r2SCAN gives MnCoB (Pbam, No. 55) a volume of 9 Å³ per atom.
When K2CuTaSe4 (Fddd) is measured, the volume is 28.92 Å³/atom (293 K, diffraction). r2SCAN gives K2CuTaSe4 (Fddd) a volume of 30 Å³ per atom.
r²SCAN+rVV10 predicts that YInCl4 (P2/c, No. 13) has a volume of 30 Å³ per atom.
In experiments on CuCoP2O7 (P1), the volume is 10.79 Å³/atom (293 K, diffraction). r²SCAN+U gives CuCoP2O7 (P1, No. 1) a volume of 11 Å³ per atom.
In experiments on Na2CdSn (P63/mmc), the volume is 27.25 Å³/atom (diffraction). PBE gives Na2CdSn (P63/mmc) a volume of 28 Å³ per atom.
r2SCAN predicts that BaCrPF (P4/nmm) has a volume of 21 Å³ per atom.
r²SCAN+D4 predicts that YBr3 (P63/mmc) has a volume of 72 Å³ per atom.
r²SCAN+U gives NaMn4O5 (Cm, No. 8) a volume of 11 Å³ per atom.
Experiment gives PtS2 (P-3m1) a volume of 18.26 Å³/atom (diffraction). r²SCAN+rVV10 gives PtS2 (Fd-3m) a volume of 20 Å³ per atom.
PBEsol predicts that Li2HgS2 (I4/mmm, No. 139) has a volume of 26 Å³ per atom.
r2SCAN gives CsFe(CO3)2 (P-3, No. 147) a volume of 15 Å³ per atom.
r2SCAN gives La5Al8 (Immm, No. 71) a volume of 27 Å³ per atom.
In experiments on Mg(ClO4)2 (P21/c), the volume is 12.82 Å³/atom (296 K, diffraction). r2SCAN gives Mg(ClO4)2 (P2_1/c, No. 14) a volume of 13 Å³ per atom.
r²SCAN+U predicts that CsFeMo2O8 (P-3m1, No. 164) has a volume of 19 Å³ per atom.
In experiments on NaMnCl3 (R-3), the volume is 23.36 Å³/atom (diffraction). r²SCAN+U gives NaMnCl3 (I-4, No. 82) a volume of 28 Å³ per atom.
r2SCAN gives Na2MgHg3 (P63/mmc) a volume of 25 Å³ per atom.
r2SCAN gives KAuHfTe3 (P2_1/m, No. 11) a volume of 31 Å³ per atom.
r²SCAN+rVV10 predicts that PoTe (R3) has a volume of 37 Å³ per atom.
r²SCAN+U predicts that AgMoF8 (P6_3, No. 173) has a volume of 17 Å³ per atom.
Measurements on NaMnO2 (Pmmn) find a volume of 10.84 Å³/atom (diffraction). PBE+U predicts that NaMnO2 (Pmmn, No. 59) has a volume of 11 Å³ per atom.
r2SCAN gives Sc2OsGa (Fm-3m, No. 225) a volume of 17 Å³ per atom.
r²SCAN+U predicts that FeCrO(PO4) (C2/c) has a volume of 11 Å³ per atom.
r²SCAN+rVV10 gives BaPbBr4 (Pmn2_1, No. 31) a volume of 32 Å³ per atom.
PBE predicts that Na13Zn4As3 (P3m1, No. 156) has a volume of 25 Å³ per atom.
r2SCAN gives LiMg3Pt2As (Cmme, No. 67) a volume of 17 Å³ per atom.
r²SCAN+U+rVV10 predicts that Rb3Fe2Br2Cl7 (C2/m) has a volume of 27 Å³ per atom.
HSE06 gives ZnBe2N2 (I-4m2, No. 119) a volume of 9 Å³ per atom.
r2SCAN gives NaLi2Be2H7 (I4/mmm, No. 139) a volume of 7 Å³ per atom.
r2SCAN gives NaTl3F6 (Fm-3m) a volume of 17 Å³ per atom.
r²SCAN+U gives Rb2NaCeF6 (Fm-3m, No. 225) a volume of 19 Å³ per atom.
As measured, RhIn (Pm-3m) has a volume of 16.32 Å³/atom (diffraction). PBE predicts that CsCl-type RhIn has a volume of 17 Å³ per atom.
r²SCAN+U predicts that CaCoO3 (P2_1/c, No. 14) has a volume of 11 Å³ per atom.